1. pyrite-type IrTe2: HSE06 theoretical band gap 0.0 eV [observed: IrTe2 (C2/m): band gap 0 eV (a metal, no gap)]
2. GaTaVO6 [P42nm]: HSE06 theoretical band gap 3.2 eV
3. Ac2 Ba1 O6 Rb3 [No. 12]: HSE06 theoretical band gap 0.1 eV
4. Co2PdPt6 [C2/m]: r²SCAN theoretical band gap 0.0 eV
5. Mo1 Na2 O8 P1 Y1 [No. 73]: r²SCAN theoretical band gap 4.6 eV
6. Fe1 Ga1 Pt2 [No. 123]: r²SCAN theoretical band gap 0.0 eV
7. Rb2PoCl4 [I4/mmm]: HSE06 theoretical band gap 2.9 eV
8. Al1 Ca1 I1 O6 [No. 163]: HSE06 theoretical band gap 5.1 eV